Simulation summary

formula, symmetry, system, functional, remark, result, experiment
trigonal In2AlSbAs2, "P3m1, No. 156", "+1.6% (0001) biaxial strain, out-of-plane dimension fixed", PET-OMat-S+D3(BJ) (machine-learned potential), -, "energy relative to the unstrained cell 5.232 meV/atom; mean in-plane stress, positive in tension 1.770 GPa", -
rhombohedral Rh4PbAs, "R-3m, No. 166", -, DFT (PBEsol), -, volume 17.1 Å³ per atom, -
half-Heusler YPtBi, -, -, DFT-LDA, -, lowest optical phonon at the zone centre (negative if imaginary) 120.2 cm⁻¹, -
NiAs-type IrSn, -, +1.5% [1-100] uniaxial strain, PET-OMat-S (machine-learned potential), -, "energy relative to the unstrained cell 1.295 meV/atom; uniaxial stress, positive in tension 1.354 GPa", -
trigonal NaMgGa2Ge2, "P3m1, No. 156", -, PET-OMat-S (machine-learned potential), without LO-TO splitting, highest zone-center phonon frequency 192 cm⁻¹, -
Cd2SeS, P-4m2, +1.5% biaxial strain in the (001) plane, SCAN, -, calculated smallest direct gap 1.102 eV, -
monoclinic Ti4Si3Ge, "P2/m, No. 10", under 5 GPa pressure, DFT-LDA, -, volume 13.7 Å³ per atom, -
rhombohedral GaFeO3, "R-3, No. 148", -, DFT (PBE), -, formation energy -1.48 eV per atom, -
cubic VC, -, -, SevenNet-0 (machine-learned potential), -, formation energy -0.48 eV per atom, formation enthalpy = -102.6 kJ/mol (298 K)
orthorhombic SnGeO4, "Cmmm, No. 65", -, MACE-MPA-0 (machine-learned potential), -, formation energy -1.76 eV per atom, -
cubic Sr7CaHf8O24, "Pm-3m, No. 221", -, MACE-MPA-0 (machine-learned potential), -, lowest optical phonon at the zone centre (negative if imaginary) -175.7 cm⁻¹, -
monoclinic Ag3CuNi2Sn2, "Pm, No. 6", "+2.25% shear, axes [100] and [010]", DFT (PBE), -, density of states within about 0.2 eV of the Fermi level 0.439 states/eV per atom, -
cubic MnFe2Ge, "Fm-3m, No. 225", -, LAK, not the ground state, net magnetic moment 1.81 μB per atom, "MnFe2Ge (hexagonal DO19, P63/mmc): saturation moment per atom = 1.255 μB (5 K, vibrating sample magnetometry)"
tetragonal ZrHfO4, "P-4m2, No. 115", -, DFT (PBE), without LO-TO splitting, highest zone-center phonon frequency 640 cm⁻¹, -
hexagonal SnC, "P63mc, No. 186", -, DFT (PBEsol), -, mean electron effective mass 0.08 electron masses, -
Sc5AlN6, P2/m, -, DFT (PBEsol), -, mean distance from the Al site to its 6 nearest neighbours 2.149 Å, -
PbSe, -, "2D form, uniaxial strain εyy = +1%, y in-plane and ⊥ shortest lattice vector", r2SCAN meta-GGA, -, calculated band gap 1.56 eV, -
orthorhombic FeCoB, "Pbcm, No. 57", -, LAK, -, net magnetic moment 1.30 μB per atom, -
rhombohedral Ga5AlN6, "R3, No. 146", -, MACE-MPA-0 (machine-learned potential), -, shear modulus (Hill average) 102.6 GPa; Young's modulus (Hill average) 253.2 GPa; elastic constant C11 312.6 GPa; elastic constant C12 105.7 GPa; elastic constant C13 59.67 GPa; elastic constant C33 351.5 GPa, -
CsCl-type AgZn, -, -, DFT (PBEsol), -, density of states within about 0.2 eV of the Fermi level 0.254 states/eV per atom; mean Fermi velocity 13.89 10⁵ m/s, -
rhombohedral Cd5SSe2Te2, "R3m, No. 160", -, DFT (PBE), -, lattice constant a 4.466 Å; lattice constant c 54.75 Å; density 5.306 g/cm³; mean distance to the nearest neighbour 2.685 Å; shortest distance from Se to its first shell of neighbours 2.675 Å; longest distance from Se to its first shell of neighbours 2.714 Å, -
Os, P63/mmc, -, PET-OMat-S (machine-learned potential), without LO-TO splitting, highest zone-center phonon frequency 206 cm⁻¹, -
hexagonal GeSb4Te7, "P-3m1, No. 164", (0001)-plane biaxial strain: -0.8%, rVV10, -, lattice constant a 4.343 Å; lattice constant c 24.15 Å; density 6.116 g/cm³; mean distance to the nearest neighbour 3.064 Å; shortest distance from Sb to its first shell of neighbours 3.048 Å; longest distance from Sb to its first shell of neighbours 3.241 Å, "unstrained GeSb4Te7 (trigonal layered 147 phase, P-3m1): a = 4.23, c = 23.82 Å (single crystal, 300 K, powder XRD); unstrained GeSb4Te7 (trigonal, P-3m1): density = 6.503 g/cm³ (calculated from lattice parameters)"
hexagonal CuScO2, "P63/mmc, No. 194", lattice fixed to that of CuInO2, DFT (PBE), -, mean electron effective mass 0.68 electron masses, -
monoclinic In2ScBN4, "Cm, No. 8", -, DFT (PBEsol), -, density 5.683 g/cm³; mean distance to the nearest neighbour 1.836 Å; lattice constant a 11.81 Å; lattice constant b 3.303 Å; lattice constant c 5.669 Å; β of the conventional cell 115.5 °, -
Y3Fe2Ga9, C2/m, -, DFT (PBE), -, volume 17.7 Å³ per atom, -
rutile MgF2, -, (001)-plane biaxial strain: +1.5%, HSE06@PBE, -, calculated smallest direct gap 8.995 eV, unstrained MgF2 (P42/mnm): band gap = 12.0 eV
Cd2FeO6, -, 2D form, HSE06 hybrid DFT, doubtful: this k-mesh is coarse for a metal, work function 7.38 eV, -
rhombohedral TiTaC, "R3m, No. 160", -, MACE-MPA-0 (machine-learned potential), -, elastic constant C11 366.2 GPa; elastic constant C12 142.8 GPa; elastic constant C13 97.50 GPa; elastic constant C33 280.5 GPa; elastic constant C44 -10.71 GPa, -
LiAgS2, Pnnm, -, optB88-vdW, -, calculated smallest direct gap 0.838 eV, -
monoclinic ZnAl2ZrN4, "Pm, No. 6", -, HSE06@PBE, -, calculated band gap 3.74 eV, -
orthorhombic Cu2GaAlO4, "Pnnm, No. 58", "-4.5% (001) biaxial strain, out-of-plane dimension fixed", TASK, -, mean electron effective mass 0.71 electron masses, -